First-principles data

r²SCAN run on Bi2O2S (space group Pnnm, no. 58) (remark: without LO-TO splitting) finished: highest optical phonon frequency at Γ = 546 cm^-1
r2SCAN+rVV10 run on PdGe2Se4 (space group P2/m) (remark: without LO-TO splitting) finished: highest optical phonon frequency at Γ = 315 cm^-1
r²SCAN run on Ag3IrC6N6 (space group Cm, no. 8) (remark: without LO-TO splitting) finished: highest optical phonon frequency at Γ = 2301 cm^-1
r2SCAN+rVV10 run on TaNS (space group Pmmn, no. 59) (remark: without LO-TO splitting) finished: highest optical phonon frequency at Γ = 735 cm^-1
r²SCAN run on ZrCdF6 (space group Fm-3m, no. 225) (remark: without LO-TO splitting) finished: highest optical phonon frequency at Γ = 645 cm^-1
r2SCAN+rVV10 run on CdSb2Se4 (space group R-3m, no. 166) (remark: without LO-TO splitting) finished: highest optical phonon frequency at Γ = 205 cm^-1
r²SCAN run on GaInN2 (space group Pna21, no. 33) (remark: without LO-TO splitting) finished: highest optical phonon frequency at Γ = 666 cm^-1
r²SCAN run on rhombohedral USrO4 (remark: without LO-TO splitting) finished: highest optical phonon frequency at Γ = 688 cm^-1
r²SCAN run on Li4Ba3SrF12 (space group Im-3m) (remark: without LO-TO splitting) finished: highest optical phonon frequency at Γ = 460 cm^-1
HSE run on BeLiP (space group P63/mmc, no. 194) (remark: without LO-TO splitting) finished: highest optical phonon frequency at Γ = 710 cm^-1
r²SCAN run on LuOCl (space group P4/nmm) (remark: without LO-TO splitting) finished: highest optical phonon frequency at Γ = 591 cm^-1
r²SCAN run on cubic double perovskite WZnBa2O6 (remark: without LO-TO splitting) finished: highest optical phonon frequency at Γ = 813 cm^-1 [lab value: highest zone-centre phonon 822 cm⁻¹ (powder, Raman)]
r2SCAN+rVV10 run on CaBa2Cl6 (space group Immm, no. 71) (remark: without LO-TO splitting) finished: highest optical phonon frequency at Γ = 208 cm^-1
r2SCAN+rVV10 run on BiKF4 (space group P4/mmm, no. 123) (remark: without LO-TO splitting) finished: highest optical phonon frequency at Γ = 376 cm^-1
r2SCAN+D4 run on YOF (space group P-3m1, no. 164) (remark: without LO-TO splitting) finished: highest optical phonon frequency at Γ = 584 cm^-1
HSE run on w-AlN (remark: without LO-TO splitting) finished: highest optical phonon frequency at Γ = 745 cm^-1 [lab value: AlN (F-43m): highest zone-centre phonon 646 cm⁻¹ (film, infrared spectroscopic ellipsometry)]